First-principles data

BaAlGeH in P3m1, #156, +1% biaxial strain in the (0001) plane by PBEsol on HSE06 bands+SOC => electron mobility averaged over all directions at 300 K 133.6 cm²/Vs, average in-plane electron mobility at 300 K (strain plane) 177.8 cm²/Vs, out-of-plane electron mobility at 300 K under in-plane strain 45.21 cm²/Vs, Tr(μh)/3 at T = 300 K 158.3 cm²/Vs, mean mobility of holes parallel to the strained plane at 300 K 196.4 cm²/Vs, μp normal to the strained plane at 300 K 82.30 cm²/Vs
NbCu in I41/amd by DFT (r2SCAN) => bulk resistivity × MFP, basal plane 11.90 10⁻¹⁶ Ω m², ρλ product along [001] 5.132 10⁻¹⁶ Ω m²
rock-salt lithium hydride, at 5 GPa by DFT (PBEsol) => bulk modulus B0 54 GPa; vs experimental value: LiH (Fm-3m) at ambient pressure: bulk modulus = 33.1 GPa (0 K, adiabatic, 7Li isotope)
HfZr₂CN₂ in I4mm, #107 by DFT (PBE) (remark: doubtful: it includes the strain energy of another functional's geometry) => formation energy per atom -1.7 eV atom⁻¹
BeTe in F-43m by DFT (PBEsol) => a 5.612 Å, mass density 5.134 g cm⁻³, average distance from each atom to its closest neighbor 2.430 Å; vs experimental value: a = 5.626 Å (sphalerite, 298 K), density = 5.1 g/cm³ (zincblende)
ordered Ta₀.₅Nb₀.₅C in P4/nmm, #129, 2 + 2 superlattice by MACE-MPA-0 (machine-learned potential) => average volume per atom 11 Å3/atom
KZnSb in P-6m2, #187, +3% biaxial strain in the (0001) plane by DFT (PBEsol) => calculated min. direct gap 0.295 eV
Hf4C3N in Pm-3m by PET-OMAD-S (machine-learned potential) => formation energy per atom -1.3 eV atom⁻¹
B2 ScRu in Pm-3m, #221, +1% biaxial strain in the (001) plane by DFT (PBEsol) (remark: without LO-TO splitting) => ω_max(Γ) 214 cm⁻¹
TaP in P-6m2, on the lattice of MoP by DFT (PBEsol) => phonon-limited in-plane resistivity ρab at 300 K 19.75 μΩ cm, c-axis electron-phonon resistivity at 300 K 9.162 μΩ cm, λe-ph 0.082, electronic mean free path ℓ at 300 K 29.12 nm; vs experimental value: unstrained TaP (I41md): resistivity = 77.98 μΩ cm (single crystal, in the basal plane, 300 K, dc transport in a PPMS)
antiperovskite Sc₃InC in Pm-3m, #221 by DFT (PBEsol) => average volume per atom 18 Å3/atom
gamma-titanium monoaluminide in P4/mmm, #123, at 6 GPa by DFT (PBEsol) => c13 114.7 GPa, c33 195.8 GPa, c44 136.8 GPa, isotropic Poisson ratio (VRH) 0.273, vL (polycrystal) 7.705 km/s, polycrystalline shear wave velocity 4.306 km/s; vs experimental value: TiAl (γ, P4/mmm) at ambient pressure: Poisson's ratio = 0.238